DFT results

Formula & Symmetry & Case & Functional & Remark & Result & experiment \\
\hline
HfNbTi2Si4 & Pmmm & +1.5% biaxial strain in the (100) plane, other dimensions held & GGA-PBEsol & - & electronic DOS in a window of about ±0.2 eV centered on the Fermi energy 0.576 states/eV per atom; strain-induced change in total energy 5.983 meV/atom; average in-plane normal stress (+ tensile, − compressive) 4.434 GPa & - \\
rhombohedral Hf$_{2}$TiMoN$_{4}$ & R3m & +2.25% biaxial strain in the (11-20) plane & GGA-PBE & - & electronic DOS in a window of about ±0.2 eV centered on the Fermi energy 0.457 states/eV per atom; strain-induced change in total energy 15.51 meV/atom; average in-plane normal stress (+ tensile, − compressive) 10.18 GPa & - \\
trigonal In$_{2}$NAs & P3m1 & - & revPBE & - & electronic DOS in a window of about ±0.2 eV centered on the Fermi energy 0.203 states/eV per atom & - \\
rhombohedral GeSi$_{2}$C$_{2}$ & R3m & - & rev-vdW-DF2 & - & electronic DOS in a window of about ±0.2 eV centered on the Fermi energy 0.227 states/eV per atom & - \\
Ba2RuNbO6 & P4/mmm & - & GGA-PBE & - & electronic DOS in a window of about ±0.2 eV centered on the Fermi energy 0.258 states/eV per atom; spin polarization near the Fermi level -41.41 %; largest local spin magnetic moment μ$_{spin}$ 0.955 Bohr magnetons & - \\
tetragonal PbCuO$_{2}$ & P4/nmm & - & rev-vdW-DF2 & - & electronic DOS in a window of about ±0.2 eV centered on the Fermi energy 0.258 states/eV per atom & - \\
face-centered cubic Rh & - & - & PBE+rVV10L & - & electronic DOS in a window of about ±0.2 eV centered on the Fermi energy 1.331 states/eV per atom; mean Fermi speed 5.987 10⁵ m/s; G$_{H}$ 161.4 GPa; E$_{VRH}$ 403.7 GPa; stiffness matrix element C11 431.2 GPa; stiffness matrix element C12 189.9 GPa & shear modulus = 147 GPa (fcc), Young's modulus = 380 GPa (fcc), C11 = 413 GPa (single crystal), C12 = 193.5 GPa (single crystal, 300 K) \\
tetragonal MgCuPBr & P4/mmm & - & PBE+D3 & - & electronic DOS in a window of about ±0.2 eV centered on the Fermi energy 0.580 states/eV per atom; mean Fermi speed 4.368 10⁵ m/s & - \\
cubic YHg & Pm$\bar{3}$m & +1% biaxial strain in the (001) plane & GGA-PBEsol & - & electronic DOS in a window of about ±0.2 eV centered on the Fermi energy 1.155 states/eV per atom; mean Fermi speed 3.220 10⁵ m/s; strain-induced change in total energy 1.359 meV/atom; average in-plane normal stress (+ tensile, − compressive) 0.835 GPa & - \\
Li3In & Fm-3m & on the lattice of Li3Hg & revPBE & - & electronic DOS in a window of about ±0.2 eV centered on the Fermi energy 0.377 states/eV per atom; mean Fermi speed 8.814 10⁵ m/s; G$_{H}$ 20.45 GPa; E$_{VRH}$ 52.17 GPa; stiffness matrix element C11 51.27 GPa; stiffness matrix element C12 32.57 GPa & - \\
orthorhombic Hf$_{4}$CN$_{3}$ & Pmmm & - & WC & - & electronic DOS in a window of about ±0.2 eV centered on the Fermi energy 0.286 states/eV per atom & - \\
orthorhombic PtAgCuAl & Pmmm & +1% uniaxial strain along [010] & r²SCAN & - & electronic DOS in a window of about ±0.2 eV centered on the Fermi energy 0.338 states/eV per atom; mean Fermi speed 7.818 10⁵ m/s; strain-induced change in total energy 0.219 meV/atom; uniaxial stress (+ tensile, − compressive) 0.627 GPa & - \\
Cd3SbAs & Cmme & at 4.5 GPa & r²SCAN & - & electronic DOS in a window of about ±0.2 eV centered on the Fermi energy 0.235 states/eV per atom & - \\
SbTaP2I2 & P-6m2 & - & PBE+D3(BJ) & - & electronic DOS in a window of about ±0.2 eV centered on the Fermi energy 0.458 states/eV per atom & - \\
CsCl-type MgTl & - & - & r²SCAN & - & electronic DOS in a window of about ±0.2 eV centered on the Fermi energy 0.341 states/eV per atom; mean Fermi speed 14.56 10⁵ m/s & - \\
Ca2NiMoSb4 & P-4m2 & at 6 GPa & revTPSS & - & electronic DOS in a window of about ±0.2 eV centered on the Fermi energy 0.478 states/eV per atom & - \\
monoclinic Ta$_{2}$TiVC$_{4}$ & P2/m & -1% biaxial strain in the (010) plane & GGA-PBEsol & - & electronic DOS in a window of about ±0.2 eV centered on the Fermi energy 0.399 states/eV per atom; strain-induced change in total energy 4.696 meV/atom; average in-plane normal stress (+ tensile, − compressive) -6.927 GPa & - \\
NbMoS4 & Cm & on the lattice of NbMoSe4 & r²SCAN+rVV10 & - & electronic DOS in a window of about ±0.2 eV centered on the Fermi energy 0.371 states/eV per atom & - \\
orthorhombic NbVAsP & Imm2 & - & GGA-PBE & - & electronic DOS in a window of about ±0.2 eV centered on the Fermi energy 0.331 states/eV per atom; mean Fermi speed 2.526 10⁵ m/s & - \\
hexagonal FeTaP$_{2}$I$_{2}$ & P$\bar{6}$m2 & -0.8% biaxial strain in the (0001) plane & vdW-DF-cx & - & electronic DOS in a window of about ±0.2 eV centered on the Fermi energy 0.595 states/eV per atom; spin polarization near the Fermi level -22.51 %; largest local spin magnetic moment μ$_{spin}$ 1.128 Bohr magnetons & - \\
bcc Au & - & - & revPBE & - & electronic DOS in a window of about ±0.2 eV centered on the Fermi energy 0.289 states/eV per atom; mean Fermi speed 13.89 10⁵ m/s & - \\
hexagonal ordered Sn$_{0.25}$Ge$_{0.75}$ & P6$_{3}$mc & +3% uniaxial strain along [0001] & GGA-PBE & - & electronic DOS in a window of about ±0.2 eV centered on the Fermi energy 0.081 states/eV per atom; strain-induced change in total energy 7.610 meV/atom; uniaxial stress (+ tensile, − compressive) 3.018 GPa & - \\
trigonal RuCo$_{2}$ & P$\bar{3}$m1 & - & GGA-PBEsol & not the ground state & electronic DOS in a window of about ±0.2 eV centered on the Fermi energy 1.424 states/eV per atom; mean Fermi speed 3.306 10⁵ m/s; spin polarization near the Fermi level -22.83 %; largest local spin magnetic moment μ$_{spin}$ 1.348 Bohr magnetons; free-carrier plasma energy averaged over all directions 7.411 eV; unscreened plasma energy in the basal plane 7.777 eV & - \\
cubic Mo$_{2}$Co & Fm$\bar{3}$m & at 8 GPa & r²SCAN & - & electronic DOS in a window of about ±0.2 eV centered on the Fermi energy 1.159 states/eV per atom & - \\